DFT results

According to EAM (force field), TiAl2 (Cmmm) (biaxially strained by -2.4% in the (001) plane) (remark: without LO-TO splitting) has a top optical phonon of 405 cm-1. According to DFT-PBE, Al3P2As (P3m1) (biaxially strained by +2.4% in the (0001) plane) (remark: without LO-TO splitting) has a top optical phonon of 418 cm-1. According to DFT-PBE, ordered Sn0.5Ge0.5O2 (Cmmm) (+1.5% [010] uniaxial strain) (remark: without LO-TO splitting) has a top optical phonon of 728 cm-1. When AlN (F-43m) is measured, the highest zone-centre phonon is 646 cm⁻¹ (film, infrared spectroscopic ellipsometry). At the DFT (LDA) level, AlN (F-43m) (remark: without LO-TO splitting) shows a top optical phonon of 666 cm-1. According to DFT-PBEsol, YSc2N3 (P-3m1) (-2% [0001] uniaxial strain) (remark: without LO-TO splitting) has a top optical phonon of 619 cm-1. At the MACE-MPA-0 (machine-learned potential) level, an ultrathin sheet of ScInSe3 (remark: without LO-TO splitting) shows a top optical phonon of 263 cm-1. At the MACE-MPA-0 (machine-learned potential) level, TlGaTe2 (I4/mcm) (-4.5% uniaxial strain along [001]) (remark: without LO-TO splitting) shows a top optical phonon of 208 cm-1. At the MACE-MPA-0 (machine-learned potential) level, InAlO3 (C2/m) (remark: without LO-TO splitting) shows a top optical phonon of 752 cm-1. At the SevenNet-0+D3(BJ) (machine-learned potential) level, InGa3Te2Se2 (P3m1) (biaxially strained by -0.8% in the (0001) plane) (remark: without LO-TO splitting) shows a top optical phonon of 265 cm-1. According to PET-OMat-S (machine-learned potential), V6PtSi (Pm-3) (-1.5% biaxial strain in the (001) plane) (remark: without LO-TO splitting) has a top optical phonon of 344 cm-1. According to DFT-r2SCAN, B2 ScAg (Pm-3m) (remark: without LO-TO splitting) has a top optical phonon of 164 cm-1. According to SevenNet-l3i5 (machine-learned potential), BiBa2NbO6 (P4/mmm) (remark: without LO-TO splitting) has a top optical phonon of 635 cm-1.